Computed values

rVV10 predicts that AlBAs2 (Amm2, #38) (remark: doubtful) has an average electron effective mass of 0.20 m_0.

DFT-PBE gives orthorhombic CaBr2 (+1% [010] uniaxial strain, lateral dimensions fixed) an average electron effective mass of 0.80 m_0.

GFN1-xTB (tight binding) predicts that Mo4S6SeTe (Pm) (+1.5% shear strain between [010] and [001]) (remark: doubtful: it relaxed to a cell whose proportions differ from the given one's by over 8%) has an average electron effective mass of 0.85 m_0.

DFT-r2SCAN gives Sc2In3AlN6 (Fmmm) (Fmmm order with 67% unlike pairs) an average electron effective mass of 0.16 m_0.

DFT-r2SCAN predicts that SrAl2ZrO6 (P4/mmm, #123) has an average electron effective mass of 0.65 m_0.

DFT (LDA) gives CdSn3O4 (P4mm, #99) an average electron effective mass of 0.92 m_0.

DFT-PBEsol gives MgCdSn2O6 (R3) (+2% biaxial strain in the (0001) plane) an average electron effective mass of 0.21 m_0.

DFT-r2SCAN gives GaSc3AlN5 (Cm, #8) an average electron effective mass of 0.41 m_0.

DFT-PBE predicts that Pb2LaNbO6 (C2/m, #12) (biaxially strained by -0.5% in the (010) plane) has an average electron effective mass of 0.36 m_0.

r2SCAN+rVV10 predicts that BaSrTi2O6 (P4/mmm, #123) has an average electron effective mass of 0.60 m_0.

PBE+D3(BJ) predicts that ordered In0.5Ga0.5S (P63mc, #186) has an average electron effective mass of 0.16 m_0.

DFT-PBEsol gives a 2D slab of Hf3S4Se2 (strained +0.75% along both in-plane axes) (remark: doubtful) an average electron effective mass of 0.41 m_0.

DFT-r2SCAN predicts that a 2D slab of ScBiSb2S6 has an average electron effective mass of 0.29 m_0.

DFT-PBEsol gives RbLi2CuO2 (I4mm, #107) an average electron effective mass of 0.71 m_0.

vdW-DF-C09 predicts that Y4SiO8 (C2/m, #12) (at a pressure of 1.5 GPa) has an average electron effective mass of 0.56 m_0.

WC predicts that a 2D slab of Bi2Te2Se has an average electron effective mass of 0.09 m_0.

vdW-DF-cx predicts that CaCNAs (R3m) has an average electron effective mass of 1.40 m_0.

MS2 gives B2 CsBr an average electron effective mass of 0.33 m_0.

DFT-PBE predicts that Cd2HgZnS4 (P3m1) (+0.8% biaxial strain in the (0001) plane) has an average electron effective mass of 0.10 m_0.

DFT-PBEsol gives SrZnSi2O6 (C2/c) an average electron effective mass of 0.39 m_0.

AM05 predicts that MgGaAlSe4 (I-4, #82) (at a pressure of 4 GPa) has an average electron effective mass of 0.23 m_0.

RPBE gives ZnSc2TiO6 (R3) an average electron effective mass of 2.04 m_0.

DFT-PBE predicts that GaAlSb2 (Cm) (+1.6% uniaxial strain along [001]) has an average electron effective mass of 0.09 m_0.

DFT (LDA) gives GaAl3B2N6 (P3m1, #156) an average electron effective mass of 0.51 m_0.

DFT-r2SCAN predicts that HfZr3O8 (P-4m2) (+1.6% biaxial strain in the (001) plane) has an average electron effective mass of 0.86 m_0.

mBJ predicts that ZrGeSiO6 (P2) (at 10 GPa) (remark: doubtful) has an average electron effective mass of 4.52 m_0.

LAK gives Zn2SSe (P3m1) (-1.6% biaxial strain in the (0001) plane) an average electron effective mass of 0.19 m_0.

DFT (LDA) gives a 2D slab of CdTeMoO6 (strained +1.5% along both in-plane axes) an average electron effective mass of 1.11 m_0.

DFT-PBE predicts that KLaTi2O6 (Amm2, #38) has an average electron effective mass of 1.01 m_0.

GLLB-SC gives ordered Sc0.5Al0.5N (P3m1, #156) an average electron effective mass of 0.33 m_0.

Experiment gives unstrained ZnS (P63mc) an electron mass of 0.28 m_e (experimental value quoted from Madelung's 1992 compilation). GLLB-SC gives wurtzite ZnS (P63mc, #186) (+1.5% axial strain in the [1-100] direction) an average electron effective mass of 0.20 m_0.

DFT-PBEsol gives Cu2Se (Pn-3m, #224) (at a pressure of 1.5 GPa) an average electron effective mass of 0.25 m_0.